Formula  Symmetry  Case  Theory  Remark  Result  expt.
Cr4Sn  I4/m  -  HSEsol+SOC  -  calculated band-gap energy 0.0 eV  -
La2S2HF  Pmmn  -  M08-HX  -  calculated band-gap energy 5.4 eV  -
C15 PuPt₂  -  -  DFT-r2SCAN  -  formation energy from the elements -1.0 eV/atom  formation enthalpy = -190 kJ/mol (298 K, Knudsen effusion mass spectrometry)
mercury(II) iodide (HgI₂)  #166  -  optB88-vdW  -  volume 38 Å³/atom  HgI2 (P42/nmc): volume = 39.46 Å³/atom (diffraction)
YGeTaO6  P312  -  SCAN+rVV10  -  energy relative to the ordered P3̄1c structure 2.218 meV/atom  -
Cs2CuTlF6  Fm-3m  -  DFT-r2SCAN  -  largest on-site spin moment 1.093 μB  -
PbSb2O6  P-31m  -4.5% biaxial strain in the (0001) plane  MACE-MPA-0 (machine-learned potential)  -  volume 15 Å³/atom  unstrained PbSb2O6 (P-31m): volume = 14.49 Å³/atom (diffraction)
CsMnFeCl₆  #163  -  DFT-r2SCAN  not the ground state  largest on-site spin moment 4.567 μB; energy relative to the ordered P312 structure -0.052 meV/atom  -
tungsten mononitride (WN)  #109  -  DFT-HSE06  -  volume 10 Å³/atom  WN (P-6m2): volume = 10.23 Å³/atom (diffraction)
SrRhO₆Br  #149  -  DFT-r2SCAN  -  harmonic average of the effective mass of holes over crystal directions 1.956 m_0  -
Zn4NiCuGa2  P4/mmm  -  HISS  -  density of states N(E) averaged over approximately E_F ± 0.2 eV 0.219 states/eV per atom  -
Pd₇Al₃  #12  -  DFT-PBEsol  -  Debye temperature derived from elastic moduli 356.3 K  -
A15 triniobium tin  -  -  DFT-HSE06  -  density of states N(E) averaged over approximately E_F ± 0.2 eV 0.901 states/eV per atom  -
La₂Hf₂O₅Se₂  #139  -  DFT-r2SCAN  -  volume 18 Å³/atom  -
hafnia (HfO₂)  -  two-dimensional structure  DFT (LDA)  -  average electron effective mass 1.48 m_0  -
Au₂NiSn  #160  +3.6% shear deformation between [11̄00] and [0001]  DFT-PBEsol  -  calculated band-gap energy 0.0 eV  -